Calculated properties

rhombohedral WMoN [No. 160]
functional: r2SCAN
atomic volume: 12.0 Å^3/atom

hexagonal RbSnAs [No. 186]
functional: PET-MAD-S 1.6 (machine-learned potential)
atomic volume: 33.5 Å^3/atom

rocksalt lithium fluoride, at 10 GPa
functional: r²SCAN+D3(BJ)
atomic volume: 7.2 Å^3/atom
lab value: LiF (Fm-3m) at ambient pressure: volume 8.17 Å³/atom (diffraction)

indium antimonide-I
functional: SCAN
atomic volume: 34.7 Å^3/atom
lab value: volume 33.85 Å³/atom (diffraction)

cubic Ga3BP4 [No. 215]
functional: PBEsol
atomic volume: 17.7 Å^3/atom

fcc La [Fm-3m], -2% biaxial strain in the (001) plane
functional: r2SCAN
atomic volume: 36.1 Å^3/atom
lab value: unstrained La (Fm-3m): volume 37.03 Å³/atom (diffraction)

cubic copper [No. 225], -0.8% biaxial strain in the (001) plane
functional: MACE-MPA-0 (machine-learned potential)
atomic volume: 12.0 Å^3/atom
lab value: unstrained Cu (Fm-3m): volume 11.60 Å³/atom (diffraction)

InAl2NAs2 [I-4m2], +2% biaxial strain in the (001) plane
functional: rSCAN
atomic volume: 19.3 Å^3/atom